{"formula": "InGa2As3", "sg": "No. 119", "xc": "GFN1-xTB (tight binding)", "average volume per atom [A^3/atom]": 24.6}
{"formula": "Pb3Cd3Se2STe3", "sg": "No. 8", "xc": "PBE", "average volume per atom [A^3/atom]": 28.7}
{"formula": "wurtzite GaP", "sg": "P63mc", "xc": "PBE", "average volume per atom [A^3/atom]": 20.8, "measured": "GaP (F-43m): volume 20.24 Å³/atom (diffraction)"}
{"formula": "K4Mg3NiF12", "sg": "No. 229", "xc": "PET-OMat-S+D3(BJ) (machine-learned potential)", "average volume per atom [A^3/atom]": 13.0}
{"formula": "Sc4Au4SnGe3", "sg": "No. 215", "xc": "SCAN", "average volume per atom [A^3/atom]": 20.4}
{"formula": "anatase-type tin dioxide", "xc": "PBEsol", "average volume per atom [A^3/atom]": 13.8, "measured": "SnO2 (P42/mnm): volume 11.91 Å³/atom (diffraction)"}
{"formula": "La4Au2CuAgAl12", "sg": "No. 107", "xc": "PBEsol", "average volume per atom [A^3/atom]": 20.2}
{"formula": "In4Sb3As", "sg": "No. 215", "xc": "PBEsol", "average volume per atom [A^3/atom]": 33.0}
{"formula": "GeCSi6", "sg": "No. 6", "xc": "GFN1-xTB (tight binding)", "average volume per atom [A^3/atom]": 19.2}
{"formula": "Ni2In3", "sg": "P-3m1", "xc": "PBE", "average volume per atom [A^3/atom]": 18.4, "measured": "volume 17.65 Å³/atom (diffraction)"}
{"formula": "Mg2SnGeO6", "sg": "No. 146", "xc": "r2SCAN", "average volume per atom [A^3/atom]": 10.4}
{"formula": "Al4As3P", "sg": "P-43m", "xc": "PBE", "average volume per atom [A^3/atom]": 23.2}
{"formula": "RhCo", "sg": "No. 187", "xc": "SevenNet-0 (machine-learned potential)", "average volume per atom [A^3/atom]": 12.6}
{"formula": "niobium diarsenide", "sg": "No. 12", "xc": "PBE", "average volume per atom [A^3/atom]": 18.3, "measured": "volume 18.01 Å³/atom (295 K, diffraction)"}
{"formula": "Cs3RbBr2I2", "sg": "No. 166", "xc": "SevenNet-0+D3(BJ) (machine-learned potential)", "remark": "doubtful: it relaxed to a cell whose proportions differ from the given one's by over 8%", "average volume per atom [A^3/atom]": 49.6}
{"formula": "Cd5S4Se", "sg": "No. 44", "xc": "PET-MAD-S 1.6 (machine-learned potential)", "average volume per atom [A^3/atom]": 26.0}